ilmenite-type sodium manganese trichloride, +1.5% (11-20) biaxial strain by HSE06 => unit cell dimension c 19.03 angstrom, D_calc 2.531 g/cm3, nearest-neighbor distance averaged over all atoms 2.581 angstrom, minimum first-shell coordination distance d_min of Cl 2.523 angstrom, d_max from Cl to its first coordination shell 2.969 angstrom, strain perpendicular to the (11-20) plane -1.284 %; vs lab value: unstrained NaMnCl3 (R-3): a = 6.591, c = 18.627 Å (diffraction); unstrained NaMnCl3 (ilmenite type, R-3): density = 2.62 g/cm³ (293 K, immersion in toluene)
CdCuOS (P4/nmm), -1.5% biaxial strain in the (100) plane by r2SCAN => unit cell dimension c 8.823 angstrom, D_calc 5.854 g/cm3, nearest-neighbor distance averaged over all atoms 2.294 angstrom, minimum first-shell coordination distance d_min of Cu 1.918 angstrom, d_max from Cu to its first coordination shell 1.944 angstrom, strain perpendicular to the (100) plane 1.005 %
GeInSbSe (P3m1) by r²SCAN+D3(BJ) (remark: doubtful: two programs disagree under rev-vdW-DF2) => unit cell dimension c 8.238 angstrom
Li2NaInCl6 (lithium sodium indium chloride) (R3), -0.8% (10-10) biaxial strain by HSE06 => unit cell dimension c 17.94 angstrom, D_calc 2.729 g/cm3, nearest-neighbor distance averaged over all atoms 2.516 angstrom, minimum first-shell coordination distance d_min of Na 2.707 angstrom, d_max from Na to its first coordination shell 2.894 angstrom, strain perpendicular to the (10-10) plane 0.663 %
nickel(IV) oxide (NiO2) (P6_3mc), +1.5% (0001) biaxial strain by HSE06+D3 (remark: doubtful: two programs disagree under rVV10) => unit cell dimension c 9.025 angstrom
scheelite-type lutetium vanadate, -2.4% (110) biaxial strain by r2SCAN => unit cell dimension c 10.73 angstrom, D_calc 7.272 g/cm3, nearest-neighbor distance averaged over all atoms 1.812 angstrom, minimum first-shell coordination distance d_min of V 1.708 angstrom, d_max from V to its first coordination shell 1.737 angstrom, strain perpendicular to the (110) plane 2.420 %; vs lab value: unstrained LuVO4 (zircon type, I41/amd): density = 6.23 g/cm³
Sc4PdNi2Cu intermetallic (R-3m), +0.5% (10-10) biaxial strain by r2SCAN => unit cell dimension c 22.35 angstrom, D_calc 5.843 g/cm3, nearest-neighbor distance averaged over all atoms 2.760 angstrom, minimum first-shell coordination distance d_min of Cu 2.760 angstrom, d_max from Cu to its first coordination shell 2.776 angstrom, strain perpendicular to the (10-10) plane -0.455 %
Sc2RuPt (P4/mmm), +1% biaxial strain in the (100) plane by PBEsol => unit cell dimension c 6.362 angstrom, D_calc 9.606 g/cm3, nearest-neighbor distance averaged over all atoms 2.772 angstrom, minimum first-shell coordination distance d_min of Sc 2.755 angstrom, d_max from Sc to its first coordination shell 3.300 angstrom, strain perpendicular to the (100) plane -0.681 %